Ba2ZrTiO6 (space group Pmm2), +3% biaxial strain in the (001) plane by WC => energy relative to the unstrained structure 24.68 meV per atom, mean in-plane normal stress in the tension-positive convention 8.935 GPa
Hg2Li (space group P6/mmm) by GGA-PBEsol => volume per atom 20.8 Å^3/atom
Al4B4N4As3P (space group P-6m2), +4.5% biaxial strain parallel to (0001), zero out-of-plane strain by PBE+D3(BJ) => softest optical mode frequency at q = 0 (negative if unstable) 43.43 1/cm
Al2YSi2 (space group P-3m1), 6 GPa by GGA-PBEsol => unit cell dimension a 4.088 Å, c-axis lattice parameter 6.361 Å, crystallographic density D_x 3.590 g/cm^3, ⟨d_NN⟩ 2.530 Å, shortest Al–neighbor distance in the first coordination shell 2.447 Å, maximum first-shell Al–neighbour separation r_max 2.482 Å; vs experimental value: Al2YSi2 (P-3m1) at ambient pressure: a = 4.195, c = 6.581 Å (powder, X-ray diffraction)